First-principles data

| crystal | symmetry | experiment | theory | remark | result |
|---|---|---|---|---|---|
| ZnMn2O4 | I41/amd | highest zone-centre phonon = 679 cm⁻¹ (tetragonal spinel, ceramic, 300 K, micro-Raman scattering) | GGA-PBEsol | without LO-TO splitting | highest phonon wavenumber at q = 0 (without LO–TO splitting) 655 cm^-1 |
| isoferroplatinum (Pt₃Fe) | - | ordered moment = 3.3 μB (for Fe, neutron diffraction) | HSE | - | spin moment of iron 3.86 Bohr magnetons; spin moment of platinum 0.57 Bohr magnetons |
| hcp Gd | #194 | C33 = 71.23 GPa (quoted from Palmer), C44 = 20.8 GPa (hexagonal, single crystal, 298 K) | optB86b-vdW | - | stiffness matrix element C33 74.3 GPa; stiffness matrix element C44 20.2 GPa; stiffness matrix element C66 23.6 GPa |
| delta-HfN | - | formation enthalpy = -88.2 kcal/mol (B1, 298 K) | r²SCAN | - | E_f -1.88 eV/atom |